Q: What does r²SCAN+rVV10 give for ilmenite-type CaSnO3(11-20) (5.5-Å-thick slab)?
A: The ionization potential is 6.30 eV.
Experimentally, CaSnO3 (Pnma) has an ionisation energy of 8.305 eV (film, 12 nm, in situ UPS).

Q: What does HSE give for trigonal InAl3As3Sb(11-20) (P3m1, trigonal) (8.3-Å-thick slab)?
A: The ionization potential is 5.54 eV.

Task: estimate the optB88-vdW result for cubic BaSiF6(110) (Fm-3m, cubic) (12.1-Å-thick slab).
Answer: ionization potential 7.64 eV

Q: What does HISS give for a (11-20) film of InAl2NAs2 (about 8 Å thick (on the ordered crystal's own axes)) (remark: doubtful: the k-points may have missed a band edge, or a crossing of bands)?
A: The ionization potential is 6.03 eV.

Q: What does HSE06+D3 give for an isolated sheet of monoclinic Ge2PtS2Te2 (C2/m, monoclinic) (N = 2 layers)?
A: The ionization potential is 5.99 eV.

Task: estimate the LDA result for Pb substituting for Sc in a sheet of ScPS4 (1 in 6).
Answer: ionization potential 6.36 eV

Q: What does r²SCAN give for tetragonal Cs2NiBr5(100) (I4mm, tetragonal) (15.0-Å-thick slab)?
A: The ionization potential is 6.29 eV.

Q: What does GGA-PBEsol give for trigonal SrMg2P2(11-20) (P-3m1, trigonal) (10.7-Å-thick slab)?
A: The ionization potential is 4.32 eV.

Task: estimate the MS-B86bl result for the (11-20) surface of Ca2BiSb (R3m) (9.8 Å film).
Answer: ionization potential 3.68 eV

Task: estimate the r²SCAN result for tetragonal RaSr2F6(100) (I4/mmm, tetragonal) (4.2-Å-thick slab).
Answer: ionization potential 7.15 eV

Q: What does r²SCAN give for orthorhombic BiInSe3(100) (Pnma, orthorhombic) (4.9-Å-thick slab)?
A: The ionization potential is 5.75 eV.

Q: What does r²SCAN give for orthorhombic TlF(010) (Pmmn, orthorhombic) (4.4-Å-thick slab)?
A: The ionization potential is 6.37 eV.

Task: estimate the GGA-PBEsol result for rhombohedral KAgF6(11-20) (R-3m, rhombohedral) (3.8-Å-thick slab).
Answer: ionization potential 9.36 eV

Task: estimate the LAK result for tetragonal SiSn(001) (P4322, tetragonal) (d_slab = 4.5 Å, hydrogen termination).
Answer: ionization potential 5.71 eV

Q: What does HSEsol give for the (100) surface of RhAsTe (Pca21) (9.2 Å film)?
A: The ionization potential is 5.17 eV.

Task: estimate the HISS result for the (010) surface of AgCdInS3 (Cm) (4.1 Å film).
Answer: ionization potential 6.65 eV

Q: What does HSE03 give for the (010) surface of MgCuInTe3 (Cm) (8.9 Å film)?
A: The ionization potential is 5.46 eV.

Task: estimate the vdW-DF3-opt1 result for monoclinic CsAgTeS3(001) (P21/c, monoclinic) (12.2-Å-thick slab).
Answer: ionization potential 4.63 eV

Task: estimate the vdW-DF2 result for the (010) surface of SnZnO2 (Pm) (15.3 Å film).
Answer: ionization potential 4.75 eV

Task: estimate the HSEsol result for tetragonal Sn4GeTe5(110) (I4, tetragonal) (13.9-Å-thick slab) (remark: doubtful: the k-mesh, or the interpolation on it, may be too coarse).
Answer: ionization potential 4.72 eV

Task: estimate the HSE result for monoclinic Al2Te3(010) (Cc, monoclinic) (12.7-Å-thick slab).
Answer: ionization potential 5.56 eV

Task: estimate the HSE result for the (100) surface of Li2HgSiSe4 (I-42m) (11.4 Å film).
Answer: ionization potential 5.63 eV

Task: estimate the GGA-PBEsol result for tetragonal BaSrW2O8(100) (I-4m2, tetragonal) (7.8-Å-thick slab).
Answer: ionization potential 7.27 eV

Task: estimate the r²SCAN result for trigonal SrRu2O6(10-11) (P-31m, trigonal) (6.8-Å-thick slab).
Answer: ionization potential 4.77 eV